Simulation summary

Formula, Symmetry, Case, measured, Method, Result
HfCu4Zn, F-43m, -0.5% uniaxial strain along [110], -, PET-OMat-S (machine-learned potential), volume per atom 13.7 Å^3/atom
V₃IrGaTe₈, R3m, -, -, SevenNet-0 (machine-learned potential), G_VRH 12.84 GPa; aggregate Young's modulus Y (VRH) 35.05 GPa; elastic modulus C11 57.44 GPa; elastic modulus C12 31.54 GPa; elastic modulus C13 37.66 GPa; elastic modulus C33 64.71 GPa
AuAlSe2, R-3m, -, -, DFT-r2SCAN, B0 69 GPa
ZnAl₂SnN₄, Pm, +2% equibiaxial strain in (001), -, HSE06@PBE, calculated direct band gap 2.070 eV
Pb2Y2ZnW2O12, R-3, -0.5% biaxial strain in the (0001) plane, -, DFT-r2SCAN, relative change in the (0001) interplanar spacing 0.473 %
Ru₂CuAl₆, Immm, -, -, DFT (LDA), electronic DOS in a window of about ±0.2 eV centered on the Fermi energy 0.495 states/eV per atom
MnAu₂Ag₆, P1̄, -2% uniaxial deformation along [100], -, DFT-HSE06, calculated E_gap 0.00 eV
RTP (RbTiPO₅), -, at p = 10 GPa, "RbTiPO5 (Pna21) at ambient pressure: optical gap 3.44 eV (along a, polarized transmission)", DD-r2SCANH, calculated E_gap 6.15 eV
Cs₂ZnSi, Cmcm, -3% equibiaxial strain in (001), -, DFT-HSE06, longest Cs bond length in the first coordination shell 4.305 Å; relative change in the (001) interplanar spacing 2.798 %
Ti₂NbSn, Cmcm, -, -, DFT-r2SCAN, ΔEf -0.36 eV per atom
V₂Pd₃Au₃, Fmmm, -, -, r2SCAN+rVV10, volume per atom 15.6 Å^3/atom
C₁₂H₁₂S₄, P2₁/c, at p = 3 GPa, -, DD-RSH-CAM, calculated E_gap 2.77 eV
Mo₂Re₂S₇Se, P3m1, at p = 1.5 GPa, -, LDA (VWN), electronic DOS in a window of about ±0.4 eV centered on the Fermi energy 0.520 states/eV per atom
B2 TiRu, Pm3̄m, -1% uniaxial deformation along [111], -, DFT-PBEsol, reflectance R at λ = 589 nm 61.31 %; refractive index at 589 nm 5.678; Im(ñ) at 589 nm 3.755; refractive index at 193 nm 0.854; Im(ñ) at 193 nm 2.881
AgAlGeO4, I-4, -2.4% biaxial strain in the (001) plane, -, HLE17, calculated E_gap 1.52 eV
La₄Se₃, R3̄m, -, -, vdW-DF, ΔEf -1.66 eV per atom